{"compound": "Bi2MnSe2Te2", "space_group": "R-3m", "system": "freestanding sheet, 1 ML", "method": "LDA (VWN)", "calculated band gap [eV]": 0.26}
{"compound": "Sn3GeO4", "space_group": "P21", "method": "PBE0@PBE", "calculated band gap [eV]": 2.88}
{"compound": "SiC2O6", "space_group": "C222", "method": "HSE06@PBE", "calculated band gap [eV]": 8.80}
{"compound": "In2Cu2AuNi(11-20) surface", "space_group": "P3m1", "system": "t_film = 8.8 Å", "method": "PBEsol", "calculated band gap [eV]": 0.00}
{"compound": "Sn2CdAu", "system": "slab cut parallel to the (10-10) plane, with a thickness of about 12 Å, orientation given in the ordered crystal's own axes", "method": "PW91", "calculated band gap [eV]": 0.00}
{"compound": "Sc2GeSiO7", "space_group": "Cm", "method": "GW (G0W0 from PBE)", "calculated band gap [eV]": 7.07}
{"compound": "ordered NbAs0.5P0.5(010) surface", "space_group": "Imm2", "system": "t_film = 6.8 Å", "method": "RPBE", "calculated band gap [eV]": 0.00}
{"compound": "GaScO3", "space_group": "R3c", "method": "HSE03", "calculated band gap [eV]": 5.40}
{"compound": "SnGe4Se2Te3", "space_group": "Cm", "method": "HSE06@PBE", "calculated band gap [eV]": 0.30}
{"compound": "tetradymite-type Bi2Se2Te", "measured": "Bi2Se2Te (alloy, R-3m): band gap 0.25 eV (ARPES at 10-80 K)", "method": "HSE06@PBE", "calculated band gap [eV]": 0.96}
{"compound": "beta-silicon nitride", "measured": "Si3N4 (amorphous): band gap 5.0 eV (approximate value)", "method": "HSE06@PBE", "calculated band gap [eV]": 5.71}
{"compound": "titanium orthosilicate (TiSiO4)", "space_group": "Cmmm", "system": "(010) slab, t_film = 15.7 Å", "method": "HSE03", "calculated band gap [eV]": 2.09}
{"compound": "GaAlIn2O6", "space_group": "Cm", "method": "PBEsol", "calculated band gap [eV]": 1.73}
{"compound": "TaSrNO2(010) surface", "space_group": "Pmc2_1", "system": "t_film = 23.0 Å", "measured": "bulk TaSrNO2 (I4/mcm): band gap 2.1 eV", "method": "r2SCAN", "calculated band gap [eV]": 1.79}
{"compound": "ordered Sn0.5Ge0.5O2", "space_group": "P2_1/c", "method": "SCAN", "calculated band gap [eV]": 1.65}
{"compound": "Zr2TiKO6", "space_group": "Amm2", "method": "r2SCAN", "calculated band gap [eV]": 0.00}